monoclinic SnSi3O8 in No. 12 | MACE-MPA-0 (machine-learned potential) | volume: 9.1 Å³ per atom
hexagonal InNi2 in No. 194, on the lattice of Cu2In | PBEsol | largest spin moment on one atom: 0.000 μB
cubic iron in No. 229, -1.6% biaxial strain in the (001) plane | WC | density of states within about 0.2 eV of the Fermi level: 0.933 states/eV per atom | mean Fermi velocity: 4.427 10⁵ m/s | spin polarisation near the Fermi level: 36.26 % | largest spin moment on one atom: 2.013 μB; vs observed: unstrained Fe (Im-3m): ordered moment = 2.18 μB (for Fe, spin moment, 3d plus 4s, neutron diffraction)
lonsdaleite (carbon) | PET-OMat-S (machine-learned potential) | shear modulus (Hill average): 518.4 GPa | Young's modulus (Hill average): 1107 GPa | elastic constant C11: 1161 GPa | elastic constant C12: 124.9 GPa | elastic constant C13: -3.15 GPa | elastic constant C33: 1278 GPa; vs observed: C (Fd-3m): shear modulus = 535.1 GPa (single crystal, 0 K); C (diamond, Fd-3m): Young's modulus = 1000 GPa
tetragonal Ni2SrAs2 in No. 129 | PBE | density of states within about 0.2 eV of the Fermi level: 0.641 states/eV per atom
zinc-blende CdTe in F-43m, +3.6% uniaxial strain along [001] | WC (remark: doubtful: it includes the strain energy of another functional's geometry) | energy relative to the unstrained cell: 2.547 meV/atom
calcite-type iron borate in No. 167, spins ferromagnetic | rSCAN | magnetic moment: 1.00 μB per atom
B32 lithium aluminide | PBEsol | elastic constant C44: 57.29 GPa | melting point: 848.5 K | Poisson's ratio (Hill average): 0.214 | longitudinal speed of sound in a polycrystal: 7.368 km/s | transverse speed of sound in a polycrystal: 4.445 km/s | elastic Debye temperature: 583.3 K; vs observed: melting point = 973 K
rhombohedral In5P4As in No. 160 | PBEsol | formation energy: -0.20 eV per atom
tetragonal InCuNa2P2 in No. 115 | MS2 | electron effective mass: 0.10 electron masses
orthorhombic PbSiGe2 in No. 25 | PBEsol | volume: 26.0 Å³ per atom
FeNi in Pm-3m | r2SCAN | density of states within about 0.2 eV of the Fermi level: 1.302 states/eV per atom | mean Fermi velocity: 2.919 10⁵ m/s | spin polarisation near the Fermi level: -77.43 % | largest spin moment on one atom: 3.112 μB; vs observed: Fe0.5Ni0.5 (alloy, Fm-3m): ordered moment = 2.6 μB (for Fe, neutron diffraction and magnetometry)
hexagonal Cr2PSi in No. 187 | LDA | density of states within about 0.2 eV of the Fermi level: 0.547 states/eV per atom | mean Fermi velocity: 2.719 10⁵ m/s
2H-barium manganite in No. 194, spins ferromagnetic | PBE | largest spin moment on one atom: 2.728 μB; vs observed: BaMnO3 (P63/mmc): ordered moment = 1.31 μB (for Mn, 1.7 K, neutron powder diffraction)
InVC2 in P3m1, P3m1 order with 40% unlike pairs | PBE | volume: 14.1 Å³ per atom
monoclinic SiWO5 in No. 6 | PBE | computed band gap: 2.60 eV
orthorhombic Zr2PbBaO6 in No. 25 | PBEsol | volume: 14.6 Å³ per atom
orthorhombic silver tantalate in No. 63 | r2SCAN+rVV10 | volume: 16.9 Å³ per atom; vs observed: AgTaO3 (R3c): volume = 12.10 Å³/atom (diffraction)
SbGaSeTe2 in R3m | LDA | density of states within about 0.2 eV of the Fermi level: 0.185 states/eV per atom
gallium nitride | PET-OMat-S (machine-learned potential) | shear modulus (Hill average): 116.6 GPa | Young's modulus (Hill average): 284.9 GPa | elastic constant C11: 340.8 GPa | elastic constant C12: 104.2 GPa | elastic constant C13: 70.58 GPa | elastic constant C33: 366.5 GPa; vs observed: shear modulus = 121 GPa (wurtzite, single crystal, indentation), Young's modulus = 294 GPa, C11 = 390 GPa (298 K), C12 = 145 GPa (single crystal, 300 K), C13 = 106 GPa (single crystal, 300 K), C33 = 398 GPa (wurtzite)
orthorhombic AlScN2 in No. 33 | PBE (remark: doubtful: it includes the strain energy of another functional's geometry) | energy relative to the P-6m2 structure: -111.1 meV/atom
Ti5Al2C3 in R-3m, +3% biaxial strain in the (0001) plane, other dimensions held | revTPSS | density of states within about 0.2 eV of the Fermi level: 0.318 states/eV per atom
Zn6SSe2Te3 in P3m1 | Stillinger-Weber (force field) (remark: without LO-TO splitting) | highest zone-center phonon: 411 cm⁻¹
W2S3Se, 2D slab, +2% uniaxial strain along a shortest lattice vector | PBE | transverse strain in the plane: -0.431 %